Computed values

Formula  Symmetry  measured  Method  Result
RhTaTiW  #99  -  DFT (r2SCAN)  shear modulus 67.1 GPa; Young's modulus 183 GPa; Poisson ratio 0.37; density 13.5 g/cm³; hydrostatic bulk modulus 227 GPa; universal anisotropy index 0.42
beta-GaS  P63/mmc  density 3.86 g/cm³ (298 K), bulk modulus 37 GPa  r2SCAN+rVV10  shear modulus 22.0 GPa; Young's modulus 54.8 GPa; Poisson ratio 0.24; density 3.93 g/cm³; hydrostatic bulk modulus 27.1 GPa; universal anisotropy index 4.2
Co3RhSc2  #194  -  DFT (r2SCAN)  mean Bader charge (Sc) 1.52 e; mean Bader charge (Co) -0.56 e; mean Bader charge (Rh) -1.36 e
C12H7LaN2O7  Cc  -  r2SCAN+rVV10  bulk modulus 33 GPa
S4Sc2Sr  #63  -  DFT (r2SCAN)  bulk over shear modulus 1.79; longitudinal sound speed 6.25 km/s; transverse sound speed 3.54 km/s; mean sound speed 3.93 km/s; Debye temperature 420 K; minimum lattice thermal conductivity 0.95 W/(m K)
Sr3CaY3Se8  R-3m  -  r2SCAN+rVV10  states at the Fermi level per eV per atom of its element (Sr 4d) 0.32; states at the Fermi level per eV per atom of its element (Ca 3d) 0.063; states at the Fermi level per eV per atom of its element (Y 4d) 0.62; states at the Fermi level per eV per atom of its element (Se 4p) 0.024
BiS4U  #10  -  r2SCAN+rVV10  distance to the next valence band of its spin 0.20 eV
Ga2MnSc8  #71  -  DFT (r2SCAN)  volume 21.6 Å³ per atom
LiMn2O4  C2/m  LiMn2O4 (Fd-3m): band gap 1.2 eV  hybrid DFT (HSE06)  calculated band gap 2.10 eV
Al3PdSi2Y3  #189  -  DFT (r2SCAN)  shear modulus 65.8 GPa; Young's modulus 162 GPa; Poisson ratio 0.23; density 4.86 g/cm³; hydrostatic bulk modulus 99.1 GPa; universal anisotropy index 0.54
Co3Fe5  #47  -  DFT (r2SCAN)  electrons per atom (filled shells, Fe 3d) 6.7; band centre from the Fermi level (filled shells, Fe 3d) -2.90 eV; electrons per atom (filled shells, Co 3d) 7.8; band centre from the Fermi level (filled shells, Co 3d) -2.71 eV
CaZn2  #227  -  DFT (r2SCAN)  interband ε2 (3 eV) 3.8; interband ε2 (5 eV) 6.5
BiCrMg14  #38  -  DFT (r2SCAN)  states at the Fermi level 0.36 per eV per atom
Au2Pd9Sn  #123  -  DFT (r2SCAN)  states at the Fermi level 0.80 per eV per atom
BaSrSnSe4  Ama2  -  r2SCAN+rVV10  mean Bader basin volume (Ba) 27.2 Å³; mean Bader basin volume (Sr) 21.4 Å³; mean Bader basin volume (Sn) 20.1 Å³; mean Bader basin volume (Se) 38.7 Å³
Ca5Rh2Zn5  #12  -  DFT (r2SCAN)  bulk modulus 43 GPa
AlCuO8W2  #13  -  hybrid DFT (HSE06)  calculated band gap 1.69 eV
AgBa2GaSe5  #36  -  r2SCAN+rVV10  electron density of states mass 1.2 m_e; effective density of conduction states at 300 K 3.2e+19 per cm³; distance to the next conduction band 0.15 eV; hole mass 0.56 m_e; hole density of states mass 1.0 m_e; effective density of valence states at 300 K 2.7e+19 per cm³
HgTe3Zn2  #9  -  r2SCAN+rVV10  gap slope with pressure 80.9 meV/GPa; calculated gap slope with log volume -3.98 eV; calculated least direct gap slope with log volume -3.98 eV; hydrostatic bulk modulus 49.2 GPa
LaY2Te4  Cmcm  -  r2SCAN+rVV10  mean interband ε2 from 800 to 2500 nm 6.4
CaMg4Pd5  #123  -  DFT (r2SCAN)  mean Bader charge (Ca) 1.30 e; mean Bader charge (Mg) 1.58 e; mean Bader charge (Pd) -1.52 e
CrCsH6Rb2  #225  -  DFT (r2SCAN)  volume 18.5 Å³ per atom
HfNi2Pd2Sb4Zr2  #6  -  DFT (r2SCAN)  plasma frequency 1.31 eV; rms Fermi velocity 2.19 ×10⁵ m/s; resistivity times mean free path 70.1 ×10⁻¹⁶ Ω m²; lowest plasma frequency 0.85 eV; highest plasma frequency 1.68 eV; resistivity times mean free path along best axis 51.4 ×10⁻¹⁶ Ω m²
C5ScTa4  #166  -  DFT (r2SCAN)  unscreened plasma energy of free electrons 5.40 eV; least unscreened plasma energy over polarisations 5.16 eV; lowest plasmon 23.01 eV; plasmonic quality −ε1/ε2 at 633 nm 0.14; sunlight absorbed by an opaque piece 42 %; daylight through a 10 nm film 46 %
BHO3Yb  #14  -  DFT (r2SCAN)  permittivity at 633 nm (ε1) 2.4; permittivity at 633 nm (ε2) 2.3
Ca2Ge3LiPt4  #115  -  DFT (r2SCAN)  volume 18.3 Å³ per atom
Ba6S2Se3Te  #12  -  r2SCAN+rVV10  hole mass (along b) 0.40 m_e; hole mass (along c) 0.71 m_e; hole mass (normal to the bc plane) 5.9 m_e
Ag3Bi3InSe8  #166  -  r2SCAN+rVV10  states at the Fermi level 0.28 per eV per atom
Ti2RhGe2  P4/mbm  -  DFT (r2SCAN)  colour CIELAB (L*) 75; colour CIELAB (a*) 2; colour CIELAB (b*) -1; colour CIELAB (C*) 2
AgInPd2Sc4  #166  -  DFT (r2SCAN)  nearest neighbours (Sc–Ag) 2.85 Å; nearest neighbours (Sc–Pd) 2.87 Å; nearest neighbours (Sc–In) 2.97 Å
CrNiO5P  #15  -  r2SCAN+U  gap slope with pressure 10.3 meV/GPa; calculated gap slope with log volume -1.80 eV; calculated least direct gap slope with log volume -1.80 eV; log moment slope with log volume 0.19; hydrostatic bulk modulus 174 GPa
molybdenite (moly disulfide)  #194  -  hybrid DFT (HSE06)  calculated least direct gap 2.12 eV; calculated band gap with spin-orbit coupling 1.44 eV